When orthorhombic Cs<sub>3</sub>AuGe<sub>4</sub> in Pmmn, no. 59 is calculated with r2SCAN shifted to the HSE06 gap, the a-axis refractive index at 589 nm is 3.08, the refractive index n<sub>b</sub> at 589 nm is 3.07 and the refractive index at 589 nm for light polarized along c is 4.02. We ran r2SCAN meta-GGA on tetragonal MgTi<sub>2</sub>Mo in P4/mmm, no. 123 and found that its electron occupation of the 3d subshell per titanium atom is 2.9, its centre of gravity of the occupied Ti 3d states with respect to the Fermi energy is -1.42 eV, its electron occupation of the 4d subshell per molybdenum atom is 5.6 and its centre of gravity of the occupied Mo 4d states with respect to the Fermi energy is -1.88 eV. When Tb3MnB7 in Cmcm is calculated with r2SCAN meta-GGA, the mean Bader effective charge Q<sub>B</sub> of Tb is 1.50 e, the mean Bader effective charge Q<sub>B</sub> of Mn is 0.65 e and the mean Bader effective charge Q<sub>B</sub> of B is -0.73 e. We ran r2SCAN meta-GGA on rhombohedral Mg<sub>8</sub>Pt<sub>6</sub>Sb in R-3, no. 148 and found that its mean Bader basin volume V<sub>Bader</sub> of Mg is 6.3 Å3, its mean Bader basin volume V<sub>Bader</sub> of Pt is 34.5 Å3 and its mean Bader basin volume V<sub>Bader</sub> of Sb is 21.9 Å3. We ran r2SCAN+rVV10 on monoclinic AgTeS<sub>2</sub>Br in P2<sub>1</sub>/m, no. 11 and found that its ΔH<sub>f</sub> is -0.12 eV atom⁻¹. We ran r2SCAN+rVV10 on monoclinic ZrTaTe<sub>4</sub> in C2/m, no. 12 and found that its Im ε<sub>inter</sub> at ħω = 3 eV is 5.7 and its Im ε<sub>inter</sub> at ħω = 5 eV is 11. We ran r2SCAN meta-GGA on tetragonal PdCu<sub>4</sub>Au<sub>5</sub> in P4/mmm, no. 123 and found that its N(E<sub>F</sub>) is 0.28 per eV per atom. We ran r2SCAN meta-GGA on La2GaGe in Amm2 and found that its ρλ along the worst axis is 61.9 ×10⁻¹⁶ Ω m² and its transport spin polarisation is 69 %. When trigonal Sc<sub>7</sub>Mg<sub>2</sub> in P-31m, no. 162 is calculated with r2SCAN meta-GGA, the Sc–Sc nearest-neighbor distance is 3.20 Å and the minimum Sc–Mg interatomic distance is 3.26 Å. When Co3Ni in C2/m is calculated with r2SCAN meta-GGA, the Co–Co nearest-neighbor distance is 2.46 Å and the minimum Co–Ni interatomic distance is 2.47 Å. When Na2HAsO4 in P21 is calculated with r2SCAN meta-GGA, the energy above the ground-state hull is 0.0 meV/atom, the cohesive energy (E<sub>coh</sub>) is 4.01 eV atom⁻¹ and the density is 3.12 g/cm³. We ran r2SCAN+rVV10 on orthorhombic Cs<sub>3</sub>Pu<sub>2</sub>Br<sub>7</sub> in Cmmm, no. 65 and found that its absolute local spin moment on Pu including SOC is 5.22 μB and its total spin magnetization with SOC is 11.68 μB per formula unit. We ran r2SCAN meta-GGA on orthorhombic ScCuIn in Pmma, no. 51 and found that its bare plasma frequency ω<sub>pl</sub> is 3.05 eV, its root mean square (RMS) electron velocity on the Fermi surface is 4.64 ×10⁵ m/s, its product of resistivity and mean free path is 26.6 ×10⁻¹⁶ Ω m², its ħω_p,min is 1.22 eV, its plasma frequency along the direction where it is highest is 4.97 eV and its ρλ product along the best axis is 10.4 ×10⁻¹⁶ Ω m². We ran r2SCAN meta-GGA on rhombohedral K<sub>2</sub>Zr(OH)<sub>6</sub> in R-3, no. 148 and found that its V<sub>zz</sub> at the K nucleus is -1.18 ×10²¹ V/m², its potassium electric field gradient (EFG) asymmetry parameter is 0.00, its modulus of the potassium nuclear quadrupole coupling e²Qq/h is 1.73 MHz, its highest pure quadrupole resonance frequency of potassium is 0.863 MHz, its V<sub>zz</sub> at the Zr nucleus is -2.06 ×10²¹ V/m² and its zirconium electric field gradient (EFG) asymmetry parameter is 0.00. When tetragonal Cr<sub>8</sub>Ir in I4/mmm, no. 139 is calculated with r2SCAN meta-GGA, the Cr 3d contribution to N(E<sub>F</sub>) in states per eV per Cr atom is 0.62 and the Ir 5d contribution to N(E<sub>F</sub>) in states per eV per Ir atom is 1.81. In experiments on MgIr2 (P63/mmc), the volume is 16.17 Å³/atom (diffraction). We ran r2SCAN meta-GGA on monoclinic MgIr<sub>2</sub> in C2/m, no. 12 and found that its volume per atom is 14.8 Å3/atom.